Hf3CN2 [P6322] was studied in r²SCAN, where its lattice constant a equals 5.481 Å and its lattice constant c equals 5.456 Å.
Within GGA-PBEsol, a hafnium-for-lanthanum substitution (Hf(La)) in rocksalt LaSb [Fm-3m, cubic] (1 of 16 replaced) is found to have a lattice constant a of 6.404 Å, a mean distance from the doped site to its 6 nearest neighbours of 3.017 Å and a change in volume per atom of -2.164 %.
Within GGA-PBEsol, orthorhombic Sn2S3Se [Imm2, orthorhombic] is found to have a lattice constant a of 7.370 Å, a lattice constant b of 7.475 Å and a lattice constant c of 10.45 Å.
OsSbS [P21/c] was studied in GGA-PBEsol, where its lattice constant a equals 6.212 Å, its lattice constant b equals 6.133 Å, its lattice constant c equals 6.219 Å, its density equals 10.38 g/cm³, its mean distance to the nearest neighbour equals 2.420 Å and its β of the conventional cell equals 111.6 °. Experimentally, it has a density of 10.35 g/cm³ (arsenopyrite type, 298 K, X-ray density).
Within GGA-PBEsol, P substituting for N (next to 6 Hf) in HfZrCN [R3m] (1 in 8) is found to have a lattice constant a of 3.279 Å, a lattice constant c of 32.08 Å, a mean distance from the doped site to its 6 nearest neighbours of 2.436 Å and a change in volume per atom of 3.163 %.
Within r²SCAN, orthorhombic Sr2InAl7 [C222, orthorhombic] is found to have a lattice constant a of 6.357 Å, a lattice constant b of 11.24 Å and a lattice constant c of 6.441 Å.
Within GGA-PBE, an indium-for-tin substitution (In(Sn)) (next to 4 S and 2 Te) in orthorhombic Sn2S3Te [Ima2, orthorhombic] (1 of 8 replaced) is found to have a lattice constant a of 7.499 Å, a lattice constant b of 11.05 Å, a lattice constant c of 7.627 Å, a mean distance from the doped site to its 6 nearest neighbours of 2.767 Å and a change in volume per atom of -1.908 %.
A gold-for-cobalt substitution (Au(Co)) in rhombohedral CoSi2 [R-3m, rhombohedral] (doped at 1 in 8, biaxially strained by -1% in the (111) plane) was studied in GGA-PBEsol, where its lattice constant a equals 3.719 Å, its lattice constant c equals 9.502 Å, its mean distance from the doped site to its 8 nearest neighbours equals 2.478 Å and its change in volume per atom equals 2.401 %.
cubic LiZnP [F-43m, cubic] was studied in GGA-PBE, where its lattice constant a equals 5.747 Å, its density equals 3.614 g/cm³, its mean distance to the nearest neighbour equals 2.489 Å and its mean distance from P to its 8 nearest neighbours equals 2.489 Å. When LiZnP (F-43m) is measured, a = 5.76 Å.
Within GGA-PBEsol, rhombohedral OsPt4 [R-3m, rhombohedral] is found to have a lattice constant a of 2.755 Å, a lattice constant c of 33.73 Å, a density of 21.80 g/cm³, a mean distance to the nearest neighbour of 2.713 Å and a shortest distance between two atoms of 2.685 Å.
Within GGA-PBEsol, CoNiSi4 [R-3m] is found to have a lattice constant a of 3.771 Å, a lattice constant c of 18.49 Å, a density of 5.032 g/cm³, a mean distance to the nearest neighbour of 2.291 Å and a shortest distance between two atoms of 2.276 Å.
A carbon-for-nitrogen substitution (C(N)) (next to 6 Sc) in monoclinic YSc4N5 [C2/m, monoclinic] (1 of 15 replaced) was studied in GGA-PBE, where its lattice constant a equals 10.79 Å, its lattice constant b equals 3.256 Å, its lattice constant c equals 7.999 Å, its mean distance from the doped site to its 6 nearest neighbours equals 2.303 Å and its change in volume per atom equals 0.735 %.
Within GGA-PBEsol, an arsenic-for-germanium substitution (As(Ge)) (site 2 of 3) in rhombohedral GeSi3 [R3, rhombohedral] (1 of 6 replaced) is found to have a lattice constant a of 6.725 Å, a lattice constant c of 19.07 Å, a mean distance from the doped site to its 4 nearest neighbours of 2.449 Å and a change in volume per atom of 0.099 %.
Within GGA-PBE, an yttrium-for-magnesium substitution (Y(Mg)) in trigonal MgZn2O3 [P3m1, trigonal] (+0.75% biaxial strain in the (0001) plane (cubic {111}), 1 in 4 substituted) is found to have a lattice constant a of 3.295 Å, a lattice constant c of 8.131 Å, a mean distance from the doped site to its 4 nearest neighbours of 2.132 Å and a change in volume per atom of 2.505 %.
Within r²SCAN, SnGe3 [Fmm2] is found to have a lattice constant a of 4.169 Å, a lattice constant b of 9.998 Å and a lattice constant c of 10.46 Å.
Within GGA-PBE, monoclinic Ti2NbTa2C5 [Cm, monoclinic] is found to have a lattice constant a of 10.38 Å, a lattice constant b of 3.131 Å and a lattice constant c of 7.666 Å.
Within GGA-PBE, tetragonal IrCuAl4 [I422, tetragonal] is found to have a lattice constant a of 6.075 Å and a lattice constant c of 5.008 Å.
Within r²SCAN, AlB2-type ZrB2 [P6/mmm] is found to have a lattice constant a of 3.168 Å, a lattice constant c of 3.551 Å, a density of 6.071 g/cm³, a mean distance to the nearest neighbour of 2.069 Å and a shortest distance between two atoms of 1.829 Å. In the lab, it shows a = 3.172 Å (C32) and a density of 6.085 g/cm³.
Within GGA-PBE, an iron-for-gallium substitution (Fe(Ga)) in zincblende GaP (1 of 16 replaced) is found to have a lattice constant a of 5.494 Å and a change in volume per atom of -0.419 %.
Within GGA-PBEsol, trigonal SrCa2F6 [P-3m1, trigonal] is found to have a lattice constant a of 3.921 Å, a lattice constant c of 9.566 Å, a density of 3.674 g/cm³, a mean distance to the nearest neighbour of 2.349 Å and a shortest distance between two atoms of 2.310 Å.
monoclinic NiAl2 [C2/m, monoclinic] was studied in GGA-PBEsol, where its lattice constant a equals 12.81 Å, its lattice constant b equals 2.833 Å, its lattice constant c equals 4.442 Å, its density equals 4.728 g/cm³, its mean distance to the nearest neighbour equals 2.479 Å and its β of the conventional cell equals 100.9 °.
Sn substituting for Al (next to 2 P and 2 Sb) in In2Al2AsPSb2 [Pmm2] (25% Sn) was studied in GGA-PBE, where its lattice constant a equals 4.448 Å, its lattice constant b equals 4.369 Å, its lattice constant c equals 12.33 Å, its mean distance from the doped site to its 4 nearest neighbours equals 2.790 Å and its change in volume per atom equals 4.055 %.
An aluminum-for-lithium substitution (Al(Li)) (site 6 of 6) in trigonal Li6CdTl5 [P3m1, trigonal] (4.17% Al-doped) was studied in GGA-PBEsol, where its lattice constant a equals 4.773 Å, its lattice constant c equals 12.31 Å, its mean distance from the doped site to its 8 nearest neighbours equals 2.939 Å and its change in volume per atom equals 0.446 %.
A phosphorus-for-germanium substitution (P(Ge)) (site 6 of 7) in trigonal SiGe7 [P3m1, trigonal] (1 of 63 replaced) was studied in GGA-PBEsol, where its lattice constant a equals 3.986 Å, its lattice constant c equals 13.01 Å, its mean distance from the doped site to its 4 nearest neighbours equals 2.398 Å and its change in volume per atom equals -0.014 %.
A lutetium-for-hafnium substitution (Lu(Hf)) in 1T-HfS2 (doped at 1 in 9, biaxially strained by +3% in the (0001) plane) was studied in PBE+D3(BJ), where its lattice constant a equals 3.706 Å, its lattice constant c equals 5.629 Å, its mean distance from the doped site to its 6 nearest neighbours equals 2.656 Å and its change in volume per atom equals -1.750 %.
Within GGA-PBEsol, a bismuth-for-niobium substitution (Bi(Nb)) in trigonal TaNbN [P3m1, trigonal] (1 of 9 replaced) is found to have a lattice constant a of 3.079 Å, a lattice constant c of 4.970 Å, a mean distance from the doped site to its 3 nearest neighbours of 2.559 Å and a change in volume per atom of 2.137 %.
monoclinic RbAuI3 [C2/m, monoclinic] was studied in r²SCAN, where its lattice constant a equals 13.51 Å, its lattice constant b equals 7.998 Å, its lattice constant c equals 8.841 Å, its density equals 5.222 g/cm³, its mean distance to the nearest neighbour equals 2.864 Å and its β of the conventional cell equals 118.0 °. In the lab, RbAuI3 (C2/m) shows a = 13.447, b = 7.873, c = 8.767 Å (single crystal, 200 K, single-crystal X-ray diffraction, on the paper's own axes).
A 2D sheet of WMoSe3S was studied in GGA-PBEsol, where its lattice constant a equals 3.237 Å, its lattice constant b equals 5.600 Å, its mean distance to the nearest neighbour equals 2.454 Å, its height between the outermost atoms equals 3.388 Å and its mean distance from S to its 3 nearest neighbours equals 2.394 Å.
A chlorine-for-carbon substitution (Cl(C)) in trigonal Ta3Nb3C2B4 [P-3m1, trigonal] (1 of 6 replaced) was studied in r²SCAN, where its lattice constant a equals 3.263 Å, its lattice constant c equals 15.89 Å, its mean distance from the doped site to its 6 nearest neighbours equals 2.581 Å and its change in volume per atom equals 3.350 %.
Within PBE+D3(BJ), hexagonal WMoS4 [P-6m2, hexagonal] is found to have a lattice constant a of 3.152 Å and a lattice constant c of 12.12 Å.
A 2D sheet of Sb2Se3 was studied in GGA-PBEsol, where its lattice constant a equals 3.999 Å, its mean distance to the nearest neighbour equals 2.819 Å, its height between the outermost atoms equals 6.839 Å and its mean distance from Sb to its 6 nearest neighbours equals 2.876 Å.
Within r²SCAN, monoclinic TaPO5 [C2/c, monoclinic] is found to have a lattice constant a of 7.450 Å, a lattice constant b of 7.378 Å, a lattice constant c of 7.422 Å, a density of 5.464 g/cm³, a mean distance to the nearest neighbour of 1.641 Å and a β of the conventional cell of 119.6 °.